tetragonal PdPb2 (I4/mmm) was studied in optB88-vdW, where its electronic DOS in a window of about ±0.2 eV centered on the Fermi energy equals 0.625 states/eV per atom and its avg. Fermi velocity v_F equals 7.340 10⁵ m/s.
rhombohedral V3DyB4O12 (R32) was studied in PBE+U, where its lattice parameter along the a axis equals 9.660 Å and its c-axis length equals 7.710 Å.
Within GGA-PBE, rhombohedral ordered HgSe0.5Te0.5 (R3m) is found to have a volume per atom of 34 Å³ per atom.
A two-dimensional crystal of MoW2S6 was studied in GGA-PBE, where its CBM effective mass equals 0.39 m_e.
Within r²SCAN, hexagonal Cd2AsBr (P-6m2) is found to have a volume per atom of 25 Å³ per atom.
ZrSSe (P3m1) (on the lattice of SnSSe) was studied in PBE+D3(BJ) (remark: without LO-TO splitting), where its maximum zone-center phonon frequency (no LO-TO splitting) equals 296 cm⁻¹.
Within revTPSS, RbBi2 (Fd-3m) (+2% biaxial strain in the (001) plane, other dimensions held) (remark: doubtful: the k-mesh, or the interpolation on it, may be too coarse) is found to have an electronic DOS in a window of about ±0.2 eV centered on the Fermi energy of 0.661 states/eV per atom.
Y2TaNbO8 (C2) (-1.2% uniaxial strain along [100]) was studied in GGA-PBEsol, where its longest Nb bond length in the first coordination shell equals 1.947 Å and its mean transverse strain ε_trans equals 0.408 %.
Within GGA-PBEsol, trigonal AlLuP2 (P3m1) is found to have a CBM effective mass of 0.48 m_e.
Within PET-OMat-S+D3(BJ) (machine-learned potential), trigonal ordered Cd0.5Zn0.5Te (P3m1) (at 3 GPa) (remark: without LO-TO splitting) is found to have a maximum zone-center phonon frequency (no LO-TO splitting) of 197 cm⁻¹.
WSn3Se3Te5 (P3m1) was studied in r2SCAN+rVV10 (remark: doubtful: it includes the strain energy of another functional's geometry), where its formation energy per atom equals 0.0 eV/atom.
Within PBE+D3(BJ), rhombohedral ordered Ge1.5Si1.5N4 (R-3m) (+1.5% biaxial strain in the (0001) plane) is found to have a CBM effective mass of 0.32 m_e.
When Ni (Fm-3m) is measured, the ordered moment is 0.6 μB (for Ni, reduced to saturation at 0 K). face-centered cubic nickel was studied in LDA, where its D(E_F) equals 1.762 states/eV per atom, its avg. Fermi velocity v_F equals 2.825 10⁵ m/s, its spin polarization near E_F equals -80.62 % and its maximum local spin moment equals 0.593 μB.
cubic SnPbBa2O6 (Fm-3m) was studied in MACE-MPA-0 (machine-learned potential) (remark: without LO-TO splitting), where its maximum zone-center phonon frequency (no LO-TO splitting) equals 671 cm⁻¹.
orthorhombic SnZnCdO4 (Pmma) (+3% uniaxial strain along [001], other dimensions held) was studied in SevenNet-l3i5 (machine-learned potential), where its strain energy per atom equals 6.660 meV atom⁻¹ and its σ (uniaxial, tension positive) equals 5.172 GPa.
Within GGA-PBEsol, Pb2FeBiO6 (Fm-3m) (at 4 GPa) is found to have a volume per atom of 13 Å³ per atom.
Within GGA-PBEsol, EuGe2-type CaSi2 (P-3m1) is found to have a B_0 of 63 GPa.
rhombohedral NbTaLiNaO6 (R3) (+2.4% biaxial strain in the (0001) plane) was studied in GGA-PBE, where its strain energy per atom equals 7.316 meV atom⁻¹ and its avg. in-plane stress (+ = tension) equals 4.276 GPa.
A two-dimensional crystal of indium monosulfide (+0.75% biaxial strain in its plane) was studied in PBE0@PBE, where its E_vac − E_CBM equals 3.9 eV.
Within r²SCAN, IrCuAl6 (P-6m2) (at 5 GPa) is found to have a lattice parameter along the a axis of 4.245 Å, a c-axis length of 7.522 Å, a mass per unit volume of 5.907 g cm⁻³, a mean distance to the closest neighbouring atom of 2.458 Å, a shortest Al–X distance (X in the first shell) of 2.451 Å and a longest Al bond length in the first coordination shell of 2.779 Å.
Within GGA-PBE, a two-dimensional crystal of ordered InSe0.75S0.25 (+1% biaxial strain in its plane) is found to have a calculated min. direct gap of 1.368 eV.
Within PW91, hexagonal MoNbN2 (P-6m2) (+1% biaxial strain in the (0001) plane) is found to have a calculated energy band gap of 0.0 eV.
Within GGA-PBEsol, rhombohedral FeBi2RuO6 (R3) is found to have an electronic DOS in a window of about ±0.2 eV centered on the Fermi energy of 0.674 states/eV per atom, a spin polarization near E_F of 21.78 % and a maximum local spin moment of 3.598 μB.
trigonal AlIn2As2Sb (P3m1) was studied in SevenNet-0 (machine-learned potential), where its min. optical phonon freq. at Γ (imag. as negative) equals 34.86 cm⁻¹.
As measured, SrTiO3 (cubic perovskite) has a smallest direct gap of 3.75 eV (Γ-Γ). SrTiO3 (P4mm) was studied in revPBE, where its calculated min. direct gap equals 2.529 eV.
Within HSE06@PBE, W3MoS2Se6 (Pm) (+3% uniaxial strain along [010]) is found to have a calculated energy band gap of 1.2 eV.
Within Stillinger-Weber (force field), Hg5Zn3S7Se (P3m1) is found to have a volume per atom of 23 Å³ per atom.
monoclinic GaIn3Cu4O8 (P2/m) (at 6 GPa) was studied in GGA-PBEsol, where its volume per atom equals 12 Å³ per atom.
Within rev-vdW-DF2, tetragonal ZnFeTe2 (P-4m2) (+3.6% biaxial strain in the (001) plane) is found to have a maximum local spin moment of 2.796 μB, a strain energy per atom of 8.330 meV atom⁻¹ and an avg. in-plane stress (+ = tension) of 1.457 GPa.
Within GGA-PBEsol, A15 IrTi3 (Pm-3n) is found to have an electronic DOS in a window of about ±0.2 eV centered on the Fermi energy of 1.380 states/eV per atom.
Within GGA-PBEsol, monoclinic AgRb2SbO4 (P21/m) (remark: doubtful) is found to have a reciprocal of the direction-averaged inverse hole effective mass of 1.682 m_e.
Within HSE06@PBE, a two-dimensional crystal of HfSTe (remark: doubtful) is found to have a valence band maximum below the vacuum level of 5.6 eV.